## PbZnSSe [R3m]
LDA results
heat of formation: -0.47 eV per atom

## Ti2SiGe [C2/m], -2.4% isotropic strain within the (010) plane
MACE-MPA-0 (machine-learned potential) results
V/N: 15.0 A^3/atom

## TiN, under uniaxial strain of +1.5% in the [111] direction
GFN1-xTB (tight binding) results
ΔE vs. the undeformed cell: 1.985 meV atom⁻¹
uniaxial stress σ (positive in tension): 3.925 GPa

## VC [Fm-3m], cell parameters taken from NbC
PBEsol results
nearest-neighbor distance averaged over all atoms: 2.224 angstrom
average V-site bond length (6 nearest neighbors): 2.224 angstrom

## Pb2SnTiO6 [Pmm2]
MACE-MPA-0 (machine-learned potential) results
remark: without LO-TO splitting
highest-frequency Γ mode without LO–TO splitting: 763 1/cm

## HgGa2S4 [Ama2], -1.2% isotropic strain within the (001) plane
r2SCAN results
V/N: 22.8 A^3/atom
lab value: unstrained HgGa2S4 (I-4): volume = 22.21 Å³/atom (diffraction)

## Cd5HgS3Te3 [P3m1], -1% biaxial strain in the (11-20) plane
Stillinger-Weber (force field) results
V/N: 28.8 A^3/atom

## SnSi4C2Ge3 [R3m]
vdW-DF results
density of states within about 0.2 eV of the Fermi energy: 0.240 states/eV per atom

## ScYAl2O6 [P-3m1], -3% isotropic strain within the (0001) plane
PET-OMat-S (machine-learned potential) results
ΔE vs. the undeformed cell: 17.67 meV atom⁻¹
mean in-plane normal stress in the tension-positive convention: -8.788 GPa

## GaAl2P3 [P3m1]
CHGNet 0.3.0 (machine-learned potential) results
V/N: 20.9 A^3/atom

## D022 VPt3 [I4/mmm]
MACE-MPA-0 (machine-learned potential) results
remark: not the ground state
V/N: 15.0 A^3/atom
lab value: volume = 14.36 Å³/atom (diffraction)

## ZrSi2-type HfSi2
LDA results
density of states within about 0.2 eV of the Fermi energy: 0.215 states/eV per atom

## CdTiSi2O7 [C2]
PBE results
remark: doubtful
electron effective mass m*: 2.24 m_e

## InAl3N4 [P3m1]
PBE+D3(BJ) results
average high-frequency dielectric constant: 5.260
orientationally averaged refractive index in the long-wavelength limit: 2.293

## B2 VFe
CHGNet 0.3.0 (machine-learned potential) results
v_L (polycrystal): 5.925 km/s
v_t (polycrystal): 2.001 km/s
Debye temperature from elastic constants: 295.7 K

## GeSi3 [P3m1], under 1 GPa
GW (G0W0 from LDA) results
computed E_g^dir: 1.179 eV

## Co4GeSi3 [R3]
PBEsol results
crystal density: 7.427 g/cm^3
nearest-neighbor distance averaged over all atoms: 2.320 angstrom
a-axis lattice constant: 6.271 angstrom
unit cell dimension c: 7.733 angstrom
average Co-site bond length (13 nearest neighbors): 2.543 angstrom

## Sc5In2GaN8 [Cm], +1.5% uniaxial deformation along [100], cell otherwise fixed
PBEsol results
electron effective mass m*: 0.42 m_e

## ZrTiO4 [I-4m2], +1% isotropic strain within the (001) plane
r2SCAN results
harmonic mean of the directional hole effective masses: 2.509 m_e
ΔE vs. the undeformed cell: 2.192 meV atom⁻¹
mean in-plane normal stress in the tension-positive convention: 2.737 GPa

## zinc-blende CdTe [F-43m]
Stillinger-Weber (force field) results
V/N: 34.0 A^3/atom
lab value: volume = 34.01 Å³/atom (diffraction)

## WTiP2I2 [P-6m2]
rev-vdW-DF2 results
crystal density: 6.224 g/cm^3
nearest-neighbor distance averaged over all atoms: 2.596 angstrom
a-axis lattice constant: 3.692 angstrom
unit cell dimension c: 12.37 angstrom
average Ti-site bond length (6 nearest neighbors): 2.429 angstrom

## Cd2SSe [P3m1]
PBEsol results
lowest zone-centre optic mode frequency (negative when imaginary): 36.91 1/cm

## RuNi6Al [P4/mmm]
PBEsol results
density of states within about 0.2 eV of the Fermi energy: 1.207 states/eV per atom
spin polarisation near the Fermi level: -13.97 %
largest atomic spin magnetic moment: 1.037 μ_B

## TaPt3Se8 [P2/m]
PBE+D3(BJ) results
heat of formation: -0.40 eV per atom